Calculated properties

We ran r²SCAN on the (001) face of FeB-type NdPt and found that its E_vac − E_F is 2.9 eV.

When GeO2 [P-31m] is calculated with r²SCAN, the mean atomic volume is 9 Å^3/atom. In experiments on GeO2 (P42/mnm), the volume is 9.23 Å³/atom (diffraction).